Computed values

PtAuCu2Zn4 (space group Pmmm, orthorhombic)
functional: SevenNet-l3i5 (machine-learned potential)
remark: without LO-TO splitting
maximum zone-center phonon frequency (no LO-TO splitting): 197 cm-1

Au2Pd2SnSb (space group Pmm2)
functional: MACE-MPA-0 (machine-learned potential)
remark: doubtful: it relaxed to a cell whose proportions differ from the given one's by over 8%; without LO-TO splitting
maximum zone-center phonon frequency (no LO-TO splitting): 180 cm-1

MgZn2O3 (space group P3m1), -0.75% biaxial strain in the (0001) plane
functional: PET-MAD-S 1.6 (machine-learned potential)
remark: without LO-TO splitting
maximum zone-center phonon frequency (no LO-TO splitting): 609 cm-1

GeSi2 (space group P3m1), -2% uniaxial strain along [0001]
functional: GFN1-xTB (tight binding)
remark: without LO-TO splitting
maximum zone-center phonon frequency (no LO-TO splitting): 441 cm-1

AgCrS2 (space group R3m, rhombohedral), (0001) plane strained biaxially by +2%
functional: PET-OMat-S (machine-learned potential)
remark: without LO-TO splitting
maximum zone-center phonon frequency (no LO-TO splitting): 358 cm-1

W2CrO9 (space group Cmmm, orthorhombic)
functional: PET-OMat-S (machine-learned potential)
remark: without LO-TO splitting
maximum zone-center phonon frequency (no LO-TO splitting): 872 cm-1

L12 PtNi3 (space group Pm-3m, cubic)
functional: DFT-PBE
remark: without LO-TO splitting
maximum zone-center phonon frequency (no LO-TO splitting): 247 cm-1

In4GaAlN6 (space group Cm)
functional: PET-MAD-S 1.6 (machine-learned potential)
remark: without LO-TO splitting
maximum zone-center phonon frequency (no LO-TO splitting): 669 cm-1

LiZnH2 (space group P4/mmm)
functional: DFT-PBEsol
remark: without LO-TO splitting
maximum zone-center phonon frequency (no LO-TO splitting): 1329 cm-1

Al2NP (space group R3m, rhombohedral), under uniaxial strain of -1% in the [1-100] direction
functional: PET-MAD-S 1.6 (machine-learned potential)
remark: without LO-TO splitting
maximum zone-center phonon frequency (no LO-TO splitting): 676 cm-1

AuSn3 (space group Pm-3m, cubic)
functional: DFT-PBEsol
remark: without LO-TO splitting
maximum zone-center phonon frequency (no LO-TO splitting): 130 cm-1

Pb2Hg2SeTe3 (space group Pm)
functional: SevenNet-0 (machine-learned potential)
remark: without LO-TO splitting
maximum zone-center phonon frequency (no LO-TO splitting): 134 cm-1

Hf (space group P6/mmm)
functional: CHGNet 0.3.0 (machine-learned potential)
remark: without LO-TO splitting
maximum zone-center phonon frequency (no LO-TO splitting): 88 cm-1

ordered PbSe0.5Te0.5 (space group R-3m, rhombohedral)
functional: PET-MAD-S 1.6 (machine-learned potential)
remark: without LO-TO splitting
maximum zone-center phonon frequency (no LO-TO splitting): 120 cm-1

cubic BN, (001) plane strained biaxially by +1%
functional: DFT-PBE
remark: without LO-TO splitting
maximum zone-center phonon frequency (no LO-TO splitting): 1013 cm-1
measured: unstrained BN (zinc blende (cubic), F-43m): highest zone-centre phonon 1056 cm⁻¹ (Raman scattering)

GaAlPSb (space group R3m, rhombohedral), (10-10) plane strained biaxially by -3%
functional: DFT-PBEsol
remark: without LO-TO splitting
maximum zone-center phonon frequency (no LO-TO splitting): 400 cm-1

GaSn4 (space group Ccce, orthorhombic)
functional: PET-MAD-S 1.6 (machine-learned potential)
remark: doubtful: it relaxed to a cell whose proportions differ from the given one's by over 8%; without LO-TO splitting
maximum zone-center phonon frequency (no LO-TO splitting): 151 cm-1

BiI3-type AsI3, lattice parameters set to SbI3 values
functional: PBE+D3(BJ)
remark: without LO-TO splitting
maximum zone-center phonon frequency (no LO-TO splitting): 191 cm-1
measured: unstrained AsI3 (R-3): highest zone-centre phonon 216 cm⁻¹ (solid-state vibrational spectra)

Pd6GeSi2 (space group P-6)
functional: MACE-MPA-0 (machine-learned potential)
remark: without LO-TO splitting
maximum zone-center phonon frequency (no LO-TO splitting): 347 cm-1

Sc2YN3 (space group I4/mmm, tetragonal), lattice parameters set to Sc2InN3 values
functional: DFT-PBEsol
remark: without LO-TO splitting
maximum zone-center phonon frequency (no LO-TO splitting): 604 cm-1

Zn2STe (space group P3m1)
functional: PET-MAD-S 1.6+D3(BJ) (machine-learned potential)
remark: without LO-TO splitting
maximum zone-center phonon frequency (no LO-TO splitting): 299 cm-1

Hg2SeTe (space group R3m)
functional: DFT-PBEsol
remark: without LO-TO splitting
maximum zone-center phonon frequency (no LO-TO splitting): 160 cm-1

Fe4PtNi3 (space group P4/mmm, tetragonal)
functional: EAM (force field)
remark: without LO-TO splitting
maximum zone-center phonon frequency (no LO-TO splitting): 295 cm-1

In2Ga2P3As (space group Cm)
functional: PET-OMat-S (machine-learned potential)
remark: without LO-TO splitting
maximum zone-center phonon frequency (no LO-TO splitting): 336 cm-1

Au2CuSn3 (space group P63/mcm, hexagonal)
functional: DFT-PBEsol
remark: without LO-TO splitting
maximum zone-center phonon frequency (no LO-TO splitting): 196 cm-1

LiPd2Cu (space group Fm-3m, cubic), lattice parameters set to LiPd2Ge values
functional: DFT-PBE
remark: doubtful: differences from other cells or methods may come from unequal k-meshes, smearings or other settings; without LO-TO splitting
maximum zone-center phonon frequency (no LO-TO splitting): 357 cm-1

C15 LaNi2, (111) plane strained biaxially by +1%
functional: DFT-PBE
remark: without LO-TO splitting
maximum zone-center phonon frequency (no LO-TO splitting): 205 cm-1

Hf2Ag (space group I4/mmm, tetragonal)
functional: DFT-PBEsol
remark: without LO-TO splitting
maximum zone-center phonon frequency (no LO-TO splitting): 162 cm-1

Ca2ZnN2 (space group I4/mmm)
functional: DFT-PBEsol
remark: without LO-TO splitting
maximum zone-center phonon frequency (no LO-TO splitting): 679 cm-1

In2Al2AsSb3 (space group Imm2, orthorhombic)
functional: PET-OMat-S (machine-learned potential)
remark: without LO-TO splitting
maximum zone-center phonon frequency (no LO-TO splitting): 219 cm-1

CaHBr (space group P4/nmm)
functional: r2SCAN+D3(BJ)
remark: without LO-TO splitting
maximum zone-center phonon frequency (no LO-TO splitting): 1049 cm-1

TiSiC2 (space group P63mc, hexagonal)
functional: PET-OMAD-S (machine-learned potential)
remark: without LO-TO splitting
maximum zone-center phonon frequency (no LO-TO splitting): 786 cm-1